Calculated properties

DFT-LDA run on Au3Cu (space group No. 221), +2% isotropic strain within the (110) plane (remark: doubtful: the k-mesh, or the interpolation on it, may be too coarse) finished: density of states within about 0.2 eV of the Fermi energy = 0.311 states/eV per atom, mean carrier speed at the Fermi energy = 8.276 10⁵ m/s
optB88-vdW run on Ru2TaNbN4 (space group No. 156) finished: density of states within about 0.2 eV of the Fermi energy = 0.476 states/eV per atom
SG4 run on Hf3In (space group No. 223), under 6 GPa pressure finished: density of states within about 0.2 eV of the Fermi energy = 0.808 states/eV per atom
HSE run on Nb2VRh (space group No. 123), +4.5% isotropic strain within the (001) plane finished: density of states within about 0.2 eV of the Fermi energy = 0.616 states/eV per atom, mean carrier speed at the Fermi energy = 3.907 10⁵ m/s, E_strained − E_unstrained = 70.04 meV atom⁻¹, average in-plane stress (σxx + σyy)/2 (tensile > 0) = 14.87 GPa
r²SCAN run on CaSc2Au3 (space group No. 123) finished: density of states within about 0.2 eV of the Fermi energy = 0.646 states/eV per atom, ħω_p (directional average) = 5.014 eV, free-carrier plasma energy in the ab plane = 5.732 eV, unscreened plasma frequency along c = 3.119 eV, ρ0λ averaged over transport directions = 12.17 10⁻¹⁶ Ω m², bulk resistivity × MFP, basal plane = 9.953 10⁻¹⁶ Ω m²
HSEsol run on Ti4CAs2N (space group No. 164), at the lattice parameters of Ti4CSb2N finished: density of states within about 0.2 eV of the Fermi energy = 0.419 states/eV per atom
rev-vdW-DF2 run on BaPdZn2Al (space group Imm2), at 2 GPa finished: density of states within about 0.2 eV of the Fermi energy = 0.517 states/eV per atom
HSE run on ZrTa2C3 (space group No. 71) finished: density of states within about 0.2 eV of the Fermi energy = 0.244 states/eV per atom
GGA-PBEsol run on Pd5CdAs (space group No. 123), at the lattice parameters of Pd5InAs finished: density of states within about 0.2 eV of the Fermi energy = 0.351 states/eV per atom
rev-vdW-DF2 run on Sc5RuAl4 (space group P4/mmm) finished: density of states within about 0.2 eV of the Fermi energy = 0.391 states/eV per atom
HSE run on Cu2CdPbS2Te2 (space group No. 42), under 2 GPa pressure finished: density of states within about 0.2 eV of the Fermi energy = 0.042 states/eV per atom
r2SCAN-L run on Sc4C2SbP (space group No. 187) finished: density of states within about 0.2 eV of the Fermi energy = 0.239 states/eV per atom
r2SCAN-L run on Ti2SiN (space group P63/mmc) finished: density of states within about 0.2 eV of the Fermi energy = 0.376 states/eV per atom
WC run on LiSrZnF6 (space group P312), +1.5% biaxial strain in the (0001) plane, other dimensions held finished: density of states within about 0.2 eV of the Fermi energy = 1.079 states/eV per atom, E_strained − E_unstrained = 1.360 meV atom⁻¹, average in-plane stress (σxx + σyy)/2 (tensile > 0) = 1.714 GPa
M11-L run on Ag2Zn (space group No. 139) finished: density of states within about 0.2 eV of the Fermi energy = 0.290 states/eV per atom, mean carrier speed at the Fermi energy = 11.27 10⁵ m/s
mBEEF run on Ti2Si (space group No. 71), at the lattice parameters of Ti2Ga finished: density of states within about 0.2 eV of the Fermi energy = 0.756 states/eV per atom, mean carrier speed at the Fermi energy = 3.302 10⁵ m/s
TPSS run on In2YSi2 (space group I4/mmm) finished: density of states within about 0.2 eV of the Fermi energy = 0.540 states/eV per atom
r²SCAN run on Ti2MoAl (space group P4/mmm) finished: density of states within about 0.2 eV of the Fermi energy = 0.617 states/eV per atom, mean carrier speed at the Fermi energy = 3.804 10⁵ m/s, ħω_p (directional average) = 4.173 eV, free-carrier plasma energy in the ab plane = 4.479 eV, unscreened plasma frequency along c = 3.482 eV, ρ0λ averaged over transport directions = 12.49 10⁻¹⁶ Ω m²
r²SCAN run on Cu3Ga2Al (space group P4/mmm) finished: density of states within about 0.2 eV of the Fermi energy = 0.236 states/eV per atom, ħω_p (directional average) = 8.197 eV, free-carrier plasma energy in the ab plane = 9.243 eV, unscreened plasma frequency along c = 5.541 eV, ρ0λ averaged over transport directions = 9.199 10⁻¹⁶ Ω m², bulk resistivity × MFP, basal plane = 7.354 10⁻¹⁶ Ω m²
MS2 run on HfTiZnCu (space group No. 99) finished: density of states within about 0.2 eV of the Fermi energy = 0.373 states/eV per atom, mean carrier speed at the Fermi energy = 4.610 10⁵ m/s
r²SCAN run on TiVGe (space group No. 139), uniaxially strained by -0.5% along [100] finished: density of states within about 0.2 eV of the Fermi energy = 0.519 states/eV per atom, E_strained − E_unstrained = 0.051 meV atom⁻¹, σ_uniaxial (tensile > 0) = -0.214 GPa
DFT-LDA run on Cr2MoVN4 (space group No. 156) finished: density of states within about 0.2 eV of the Fermi energy = 0.538 states/eV per atom
HISS+SOC run on TiHfAu (space group No. 129) finished: density of states within about 0.2 eV of the Fermi energy = 0.499 states/eV per atom
r²SCAN run on D019 Fe3Sn (space group No. 194), uniaxially strained by -0.5% along [1-100] finished: density of states within about 0.2 eV of the Fermi energy = 0.531 states/eV per atom, DOS spin polarization near EF = -31.37 %, highest spin moment of any atom = 2.793 μB [measured: unstrained Fe3Sn (P63/mmc): ordered moment = 2.2 μB (for Fe, saturation magnetisation)]